Compound	Space group	Theory	Remark	Computed electronic band gap [eV]	experiment
rhombohedral neodymium oxyfluoride	-	hybrid DFT (HSE06)	4f levels left out	6.03	-
monoclinic thallium tungstate	C2	hybrid DFT (HSE06)	-	4.09	-
tetragonal ZnSr2N2	I4/mmm	G0W0 with spin-orbit coupling	-	1.95	-
HfV2O7	Pa-3	hybrid DFT (HSE06)	-	4.24	-
chalcopyrite BeSiP2	-	hybrid DFT (HSE06)	-	1.87	-
HfGeTe3	Pnma	hybrid DFT (HSE06)	-	0.59	-
monoclinic SnBaS2	P2_1/c	hybrid DFT (HSE06)	-	2.38	band gap 2.4 eV (monoclinic)
orthorhombic Ni2LiO4	Imma	r2SCANh	-	1.25	-
tetragonal ZnCdGe2P4	I-4	hybrid DFT (HSE06)	-	1.85	-
monoclinic Sc2GeTe4	C2/m	HSEsol	-	1.25	-
rhombohedral MnCuCl3	R-3	r2SCAN+U+rVV10	-	2.78	-
cadmium tin phosphide chalcopyrite	-	hybrid DFT (HSE06)	-	1.14	band gap 1.17 eV
Ba3Ga3NbSi2O14	P321	DD-RSH-CAM with spin-orbit coupling	-	7.11	-
cubic WZr3N6	Ia-3	DD-r2SCANH with spin-orbit coupling	-	1.77	-
orthorhombic CoTm3Si2	Pnma	DFT (r2SCAN)	4f levels left out	0.00	-
orthorhombic silver selenide	Pnma	hybrid DFT (HSE06)	-	0.18	Ag2Se (β, orthorhombic, P212121): band gap 0.15 eV (bulk)
monoclinic TiDyO3Cl	C2/m	hybrid DFT (HSE06)	4f levels left out	4.94	-
monoclinic Ni3YSi2	C2/m	DFT (r2SCAN)	-	0.00	-
orthorhombic AlCd2AgS4	Pmn2_1	hybrid DFT (HSE06)	-	2.63	-
rhombohedral tin diselenide	R-3m	r2SCAN+rVV10	-	0.55	SnSe2 (P-3m1): band gap 1.0 eV (n-type)
rhombohedral In4HgAs4Se	R3m	hybrid DFT (HSE06)	-	0.24	-
rhombohedral ZnCd4O5	R3m	hybrid DFT (HSE06)	-	1.10	Cd0.8Zn0.2O (alloy, Fm-3m): optical gap 2.52 eV (film, Optical gap)
orthorhombic VGa2O4	Imma	r2SCANh	-	0.35	-
trigonal InGeTe3	P-31m	an optimally tuned hybrid with spin-orbit coupling	-	0.89	-
PdTe2	P-3m1	vdW-DF3-opt2	-	0.00	band gap 0 eV (C6, a metal, no gap)
ScRu4Sn3	I4/mmm	DFT (r2SCAN)	-	0.00	-
orthorhombic NaYSe2O6	Pna2_1	hybrid DFT (HSE06)	-	5.67	-
orthorhombic CdCu2Nd2	Cmmm	DFT (r2SCAN)	4f levels left out	0.00	-
Fe7Ni2	P-3m1	DFT (r2SCAN)	-	0.00	-
MgCd2ZnO4	Imma	hybrid DFT (HSE06)	-	1.92	-
LiNbO3-type zinc metatitanate	R3c	hybrid DFT (HSE06)	-	4.65	ZnTiO3 (R-3): band gap 3.06 eV
rhombohedral perovskite AlBiO3	-	r2SCAN0	-	5.30	-